Calculated properties

We ran GFN1-xTB (tight binding) on fluorite-type CoSi2 (Fm-3m) (+1.5% biaxial strain in the (001) plane) and found that its average volume per atom is 13.8 A^3/atom. Experiment gives unstrained CoSi2 (Fm-3m) a volume of 12.87 Å³/atom (diffraction).